rhombohedral BiInSe3 [R3m]; HSE06+D3; a 4.041 Å; cell parameter along the c axis 28.98 Å; density 6.815 g/cc; ⟨d_NN⟩ 2.776 Å
orthorhombic Nb2CoIr [Pmn21], -3% (010) biaxial strain; r²SCAN; a 4.189 Å; unit cell dimension b 5.757 Å; cell parameter along the c axis 5.161 Å; density 11.66 g/cc; ⟨d_NN⟩ 2.547 Å; minimum distance from Ir to its nearest neighbors 2.600 Å
tetragonal K2CuAuCl6 [I4/mmm], +1% (001) biaxial strain; HSE; a 7.240 Å; cell parameter along the c axis 10.65 Å; density 3.280 g/cc; ⟨d_NN⟩ 2.534 Å; minimum distance from K to its nearest neighbors 3.656 Å; longest K–neighbour distance in the first coordination sphere 3.702 Å
trigonal SrCuTeO6 [P-31c], +0.8% (0001) biaxial strain; r²SCAN; a 5.142 Å; cell parameter along the c axis 10.75 Å; density 5.056 g/cc; ⟨d_NN⟩ 1.995 Å; minimum distance from Te to its nearest neighbors 1.924 Å; longest Te–neighbour distance in the first coordination sphere 1.924 Å
orthorhombic Ba2WO5 [Pnma]; HSE; a 7.444 Å; unit cell dimension b 5.728 Å; cell parameter along the c axis 11.51 Å; density 7.286 g/cc; ⟨d_NN⟩ 2.087 Å; minimum distance from Ba to its nearest neighbors 2.604 Å [measured: a = 7.383, b = 5.714, c = 11.47 Å (single crystal, single-crystal X-ray diffraction, on the paper's own axes)]
triclinic Sc4CSeS2 [P-1], +1.2% (001) biaxial strain; r²SCAN; a 7.266 Å; unit cell dimension b 7.352 Å; cell parameter along the c axis 7.318 Å; density 3.993 g/cc; ⟨d_NN⟩ 2.463 Å; minimum distance from C to its nearest neighbors 2.310 Å
rhombohedral ZrNb3Se8 [R-3m], -1.2% (0001) biaxial strain; r2SCAN+rVV10; a 7.034 Å; cell parameter along the c axis 19.38 Å; density 6.011 g/cc; ⟨d_NN⟩ 2.609 Å; minimum distance from Se to its nearest neighbors 2.604 Å; longest Se–neighbour distance in the first coordination sphere 2.654 Å
TaMo3 [Immm], +2% uniaxial strain along [001]; r²SCAN; a 3.178 Å; unit cell dimension b 4.467 Å; cell parameter along the c axis 9.198 Å; density 11.92 g/cc; ⟨d_NN⟩ 2.741 Å; minimum distance from Ta to its nearest neighbors 2.741 Å